Calculations on CoHf2Se6 in #164 with r2SCAN+rVV10 yield a heat of formation of -1.1 eV atom⁻¹.
With r2SCAN, we obtain for Ba2Ge in P4/nmm a heat of formation of -0.6 eV atom⁻¹.
With r2SCAN+rVV10, we obtain for MgCN2 in Pnma a heat of formation of -0.8 eV atom⁻¹. Measurements on MgCN2 (R-3m) find a formation enthalpy of -60.3 kcal/mol, or -0.654 eV/atom (298 K).
With r2SCAN+rVV10, we obtain for ordered ZnSnAs1.5P0.5 in #9 a heat of formation of -0.2 eV atom⁻¹.
With r2SCAN+U, we obtain for ZnFe2Mo2O10 in #156 a heat of formation of -1.7 eV atom⁻¹.
Calculations on CaIr3 in Pc with r2SCAN yield a heat of formation of -0.3 eV atom⁻¹.
Calculations on ordered Sc0.2In0.8N in #87 with r2SCAN yield a heat of formation of -0.4 eV atom⁻¹.
Calculations on antimony dioxide (SbO2) in #5 with r2SCAN yield a heat of formation of -1.3 eV atom⁻¹. As measured, SbO2 (Pna21) has a formation enthalpy of -453.6 kJ/mol (298 K, Kubaschewski thermochemical tables).
Calculations on Mn3Al10 in P63/mmc with r2SCAN yield a heat of formation of -0.2 eV atom⁻¹.
Calculations on Bi2NiHfO6 in P21/c with r2SCAN+U+rVV10 yield a heat of formation of -2.0 eV atom⁻¹.
Calculations on chromous orthosilicate (Cr2SiO4) in #70 with r2SCAN+U yield a heat of formation of -2.4 eV atom⁻¹.
With r2SCAN, we obtain for CuIrO2 in R-3m a heat of formation of -0.6 eV atom⁻¹.